Calculated properties

CrGeO4 (Cmmm) by SevenNet-l3i5 (machine-learned potential) → volume 9.8 A^3/atom
1T-TiSe2 (P-3m1), at 1 GPa by DFT-LDA → volume 19.4 A^3/atom; vs measured: TiSe2 (P-3m1) at ambient pressure: volume = 21.60 Å³/atom (diffraction)
27R-carborundum by WC → calculated band gap 1.92 eV; vs measured: SiC (4H): band gap = 3.2 eV (approximate value)
sodium hyperoxide (NaO2) (P42/mnm) by PW91 → volume 13.6 A^3/atom; vs measured: NaO2 (Pnnm): volume = 13.53 Å³/atom (diffraction)
CdZn4SSe4 (R3m) by PET-OMAD-S (machine-learned potential) → shear modulus (VRH average) 25.21 GPa, Hill Young's modulus E_H 66.55 GPa, second-order elastic constant C11 98.85 GPa, second-order elastic constant C12 43.30 GPa, second-order elastic constant C13 38.49 GPa, second-order elastic constant C33 115.8 GPa
SbScSe2Te (R3m) by HSE03 → calculated band gap 0.68 eV
Cu3S2Se2V (Cmm2) by r²SCAN (remark: doubtful) → m_e* 1.67 m0
BaTiV2O8 (I-4m2), at 6 GPa by HSE → calculated band gap 2.88 eV
NiPd2Sn (Pmmn) by SevenNet-0 (machine-learned potential) → ΔH_f -0.38 eV/atom
N5Nb3Ta2 (P-6m2) by PET-MAD-S 1.6 (machine-learned potential) → lowest Γ-point phonon frequency excluding acoustic modes (imaginary reported as negative) 86.51 cm^-1
MgO4Zn3 (P3m1), -1.6% axial strain in the [1-100] direction by DFT-LDA → lattice parameter along the a axis 3.181 Å, c-axis length 10.29 Å, D_calc 5.177 g/cm^3, average distance from each atom to its closest neighbor 1.947 Å, smallest first-neighbour distance of oxygen 1.936 Å, maximum first-shell bond length around oxygen 1.961 Å
AgIrMoTi (Pmm2) by GGA-PBE → volume 15.7 A^3/atom
O3PbTa (Pm-3m), at 20 gigapascals by r²SCAN → electronic DOS in a window of about ±0.2 eV centered on the Fermi energy 0.389 states/eV per atom
C3Si5 (P-43m) by r²SCAN+D3(BJ) → volume 12.4 A^3/atom
Ge2Sc2Te5 (P-3m1), uniaxial strain ∥ [1-100]: +3%, transverse dimensions constant by rev-vdW-DF2 → strain energy per atom 5.717 meV atom⁻¹, longitudinal stress in uniaxial tension (+) or compression (−) 2.142 GPa
InGaAlN3 (P3m1) by HSE06@PBE → calculated band gap 1.87 eV
calcium carbodiimide (CaCN2) (R-3m) by GW (G₀W₀@PBE) → calculated band gap 5.41 eV
wurtzite magnesium telluride, wurtzite starting geometry by GGA-PBEsol → volume 33.4 A^3/atom; vs measured: volume = 33.00 Å³/atom (diffraction)
AgCd4GaO6 (P2/m) by GGA-PBEsol → volume 12.5 A^3/atom
BaLaBiCl8 (C2), -1% uniaxial strain along [010] by vdW-DF-C09 → m_e* 1.01 m0
Al2AsSb (R3m) by GGA-PBE (remark: doubtful: it includes the strain energy of another functional's geometry) → ΔH_f -0.29 eV/atom
Cd2HgTe3 (C222) by GGA-PBE → lattice parameter along the a axis 6.632 Å, unit-cell edge length b 19.89 Å, c-axis length 6.631 Å, D_calc 6.137 g/cm^3, average distance from each atom to its closest neighbor 2.869 Å, smallest first-neighbour distance of tellurium 2.867 Å
t-zirconium(IV) oxide, -1% (001) biaxial strain by MACE-MPA-0 (machine-learned potential) → volume 11.6 A^3/atom; vs measured: unstrained ZrO2 (P42/nmc): volume = 11.13 Å³/atom (diffraction)
Co3NiSi8 (Pmmm), +1% axial strain in the [001] direction by GFN1-xTB (tight binding) → strain energy per atom 0.396 meV atom⁻¹, longitudinal stress in uniaxial tension (+) or compression (−) 1.001 GPa
Al3B5N8 (Pm) by PBE+D3(BJ) → m_e* 1.16 m0
HfMoO8Zr2 (P-4m2) by DFT-LDA → largest single-site spin moment (m_max) 0.001 μ_B
Th2Ag (I4/mcm), on the lattice of Th2Cu by GGA-PBEsol → calculated band gap 0.00 eV; vs measured: unstrained Th2Ag (I4/mcm): band gap = 0 eV (a metal, no gap)
CNNbTa (Cm) by SCAN (remark: doubtful: it includes the strain energy of another functional's geometry) → ΔH_f -0.80 eV/atom
Hf4SiN3 (P63/mmc) by GGA-PBEsol → electronic DOS in a window of about ±0.4 eV centered on the Fermi energy 0.339 states/eV per atom
AlGaNP (P3m1) by GGA-PBE → volume 15.7 A^3/atom
baddeleyite titanium(IV) oxide, +0.8% (001) biaxial strain by GGA-PBEsol (remark: doubtful) → m_e* 1.84 m0; vs measured: unstrained TiO2 (anatase, I41/amd): electron mass = 1 m_e (approximate)
CaClMoTe2 (I-4m2) by r²SCAN → electronic DOS in a window of about ±0.2 eV centered on the Fermi energy 0.756 states/eV per atom